Simulation summary

Formula  Space group  Case  observed  Theory  Volume [A^3/atom]
WSSe  No. 160  at 2 GPa  -  PET-OMat-S+D3(BJ) (machine-learned potential)  18.0
intermetallic Ni2AuCd  No. 123  -  -  HSE12s  14.3
intermetallic Ag4IrCu  No. 97  -  -  hybrid DFT (HSE06)  17.2
SiO2  No. 72  -1.2% biaxial strain in the (010) plane  unstrained SiO2 (P3221): volume = 12.57 Å³/atom (diffraction)  DFT (PBEsol)  13.1
yttrium ruthenium phosphide (YRu2P2)  No. 139  -  -  optB88-vdW  15.8
intermetallic Zn2LaPtGa  No. 107  -  -  PET-MAD-S 1.6 (machine-learned potential)  19.4
intermetallic Zr3Sn  No. 221  -  Zr3Sn (Pm-3n): volume = 22.31 Å³/atom (diffraction)  DFT (r2SCAN)  22.3
gallium aluminum nitride (GaAl3N4)  No. 156  +0.75% uniaxial strain along [0001]  -  DFT (r2SCAN)  10.7
PbHg4Se2Te3  I-4m2  -  -  rev-vdW-DF2  35.6
4H-SiC  -  +3% biaxial strain in the (10-10) plane  unstrained SiC (R3m): volume = 10.33 Å³/atom (diffraction)  DFT (PBEsol)  10.9
sodium lithium selenide (NaLiSe)  No. 166  -  -  DFT (LDA)  19.4
Ge2C3  C2/m  -  -  DFT (r2SCAN)  10.8